Q: What does vdW-DF2 give for Zr$_{4}$CoSi$_{4}$ in C2/m, monoclinic?
A: The average DOS within approximately ±0.2 eV of the Fermi level is 0.414 states/eV per atom.

Q: What does DFT-PBEsol give for PdSe2 in C2/m?
A: The mean atomic volume is 19.2 Å3/atom.
Experiment gives PdSe2 (Pbca) a volume of 21.20 Å³/atom (diffraction).

Q: What does DFT-r2SCAN give for Cu$_{2}$GeO$_{3}$ in Imm2, orthorhombic?
A: The ΔE$_{f}$ is -0.97 eV/atom.

Q: What does MACE-MPA-0 (machine-learned potential) give for NaNdTa$_{2}$O$_{6}$ in Fm$\bar{3}$m, cubic?
A: The mean atomic volume is 12.9 Å3/atom.

Task: estimate the AM05 result for Cd$_{2}$LuPt in Cmcm, orthorhombic.
Answer: average DOS within approximately ±0.2 eV of the Fermi level 0.442 states/eV per atom

Task: estimate the DFT-r2SCAN result for La$_{2}$Pd$_{4}$CuGa$_{3}$ in P$\bar{4}$m2, tetragonal.
Answer: mean atomic volume 19.3 Å3/atom

Task: estimate the r2SCAN+rVV10 result for cubic PbVO3 in Pm-3m.
Answer: mean atomic volume 11.5 Å3/atom
When PbVO3 (P4mm) is measured, the volume is 13.49 Å³/atom (293 K, diffraction).

Q: What does r2SCAN0 give for Hf$_{3}$PtSe$_{8}$ in P1, triclinic (P1 order) (remark: doubtful: a label or description may not fit the structure that was computed)?
A: The theoretical electronic band gap is 1.56 eV.

Task: estimate the B1WC result for KO$_{2}$Cl in Cmcm, orthorhombic.
Answer: theoretical electronic band gap 3.76 eV

Task: estimate the PET-OMat-S (machine-learned potential) result for SnIn2Se2Te2 in I-4m2.
Answer: mean atomic volume 30.4 Å3/atom

Task: estimate the DFT-PBEsol result for InGa$_{4}$AlP$_{6}$ in Pmm2, orthorhombic.
Answer: ΔE$_{f}$ -0.39 eV/atom

Q: What does DFT-r2SCAN give for Ti$_{3}$Ni$_{3}$PtSb$_{4}$ in Cm, monoclinic?
A: The electron band mass is 0.83 m₀.

Task: estimate the r2SCAN+D3(BJ)-ATM result for TaTiW$_{2}$Mo$_{2}$ in I4/mmm, tetragonal.
Answer: ΔE$_{f}$ -0.12 eV/atom

Q: What does PBEsol+DMFT give for VMoNi$_{4}$ in Pmmn, orthorhombic?
A: The largest local d moment surviving at long times in the paramagnet is 0.172 μ_B, the largest equal-time local magnetic moment of any d shell is 1.878 μ_B and the quasi-particle mass in units of the bare band mass is 1.365.

Task: estimate the DFT-PBEsol result for HfPd$_{2}$In in P4/mmm, tetragonal (-0.8% biaxial strain in the (001) plane).
Answer: average DOS within approximately ±0.2 eV of the Fermi level 0.502 states/eV per atom, mean carrier speed at the Fermi energy 4.245 10⁵ m/s, strain energy E$_{s}$ 1.349 meV per atom and mean in-plane normal stress in the tension-positive convention -1.357 GPa

Q: What does PBEsol+DMFT give for Pt2NiGa in P4/mmm?
A: The largest local d moment surviving at long times in the paramagnet is 0.351 μ_B, the largest equal-time local magnetic moment of any d shell is 1.043 μ_B and the quasi-particle mass in units of the bare band mass is 1.769.